Calculated properties

PBE+D3 predicts that a neutral indium-on-selenium antisite (In_{Se}) (site 1 of 3) in ordered In0.75Ga0.25Se0.75S0.25 (space group P3m1, trigonal) (simulation box of 32 atoms) (remark: doubtful) has a total spin moment per cell of 0.333 μB and a maximum spin magnetic moment on a single atom of 0.036 μB.
PBEsol gives a gallium substitutional on aluminum (Ga_{Al}) (site 1 of 4) in ordered AlP0.25As0.75 (space group R3m, rhombohedral) (+3% (0001) biaxial strain ({111} of the parent cubic lattice), 1 out of 16 replaced) a computed HOMO-LUMO energy gap ΔE_HL of 1.027 eV.
PBEsol predicts that ordered Mg0.5Cd0.5S(11-20) surface (space group R3m, rhombohedral) (8.1 Å thick) has a surface energy per unit area of 0.52 J m-2.
MEAM (force field) gives Mn2Fe5Co (space group C2/m, monoclinic) a v_t (polycrystal) of 3.083 km s⁻¹ and a θ_D from elastic constants of 451.7 K.
PBE predicts that NaGeN(11-20) surface (space group P6_3mc, hexagonal) (9.3 Å thick) has an IP of 3.10 eV.
PET-MAD-S 1.6 (machine-learned potential) predicts that Al6P3Sb2As (space group Pm, monoclinic) has a heat of formation of -0.50 eV atom⁻¹.
MACE-MPA-0 (machine-learned potential) gives the (110) surface of CuAl7 (space group Pmmm) (4.6 Å film) a surface energy per unit area of 0.71 J m-2.
vdW-DF-cx gives the (100) surface of InAl4Sb5 (space group Imm2) (4.5 Å film) a computed bandgap energy of 1.46 eV.
In experiments on Sn (I41/amd), the volume is 27.05 Å³/atom (diffraction). PET-MAD-S 1.6 (machine-learned potential) gives Sn (space group Imma) an average volume per atom of 27.5 Å³ per atom.
PBE predicts that Ba4BiSb(100) surface (space group I4mm, tetragonal) (10.7 Å thick) has a surface energy per unit area of 0.32 J m-2.
SevenNet-l3i5 (machine-learned potential) gives Cs3HF2 (space group Immm) a B_0 of 12 GPa.
PBEsol gives TiGeSi(100) surface (space group C2/c, monoclinic) (8.5 Å thick) a ⟨d_NN⟩ of 2.549 Å, a film thickness (nucleus to nucleus) of 6.517 Å and a min. internuclear distance of 2.514 Å.
r2SCAN+D3(BJ) predicts that hexagonal close-packed Lu(0001) surface (16.1 Å thick) has an electronic density of states near the Fermi level (within about 0.2 eV) of 1.987 states/eV per atom.
LDA gives a sulfur substitutional on phosphorus (S_{P}) (site 1 of 3) in ordered AlP0.75As0.25 (space group Pm, monoclinic) (1/12 substitution) a computed max. energy gap near E_F of 1.529 eV and a computed HOMO-LUMO energy gap ΔE_HL of 0.000 eV.
PBEsol gives ordered Hf0.5Zr0.5(11-20) surface (space group P-6m2, hexagonal) (4.8 Å thick) a ⟨d_NN⟩ of 2.938 Å, a film thickness (nucleus to nucleus) of 3.010 Å and a min. internuclear distance of 2.907 Å.
LDA gives a sheet of ordered YCI0.5Br0.5 (space group Cm, monoclinic) (2-layer slab) (remark: doubtful) a cleaving energy of 0.17 J m-2.
PBEsol predicts that PdS (space group P4_2/mmc, tetragonal) has an arithmetic mean of the Voigt and Reuss shear moduli of 20.14 GPa, a Hill Young's modulus E_H of 57.11 GPa, an elastic constant C11 of 156.4 GPa, an elastic constant C12 of 56.70 GPa, an elastic constant C13 of 113.7 GPa and an elastic constant C33 of 249.4 GPa.
r2SCAN predicts that a copper substitutional on silver (Cu_{Ag}) in NaAg2 (space group P6/mmm, hexagonal) (1/18 substitution) has an electronic density of states near the Fermi level (within about 0.4 eV) of 0.261 states/eV per atom.
r2SCAN+rVV10 gives a tin substitutional on indium (Sn_{In}) in ordered In0.5Al0.5N (space group I-42d, tetragonal) (1/8 substitution) (remark: doubtful: it includes the strain energy of another functional's geometry) a substitution energy of 1.33 eV.
LDA predicts that Zr2CoNiIn (space group Cmmm, orthorhombic) (remark: doubtful: it includes the strain energy of another functional's geometry) has a heat of formation of -0.51 eV atom⁻¹.
PBE predicts that B2 IrAl(110) surface (space group Pm-3m, cubic) (6.3 Å thick) (remark: doubtful: it includes the strain energy of another functional's geometry) has a surface energy per unit area of 2.12 J m-2.
r2SCAN gives a niobium substitutional on tantalum (Nb_{Ta}) in a sheet of TaSe2 (1/12 substitution) an electronic density of states near the Fermi level (within about 0.4 eV) of 0.419 states/eV per atom.
PBE predicts that tetragonal Sr2NiWO6(100) surface (5.6 Å thick) (remark: not the ground state) has an IP of 4.18 eV.
r2SCAN gives Si2CGe(100) surface (space group P-4m2, tetragonal) (5.2 Å thick) (remark: doubtful: it includes the strain energy of another functional's geometry) a surface energy per unit area of 1.31 J m-2.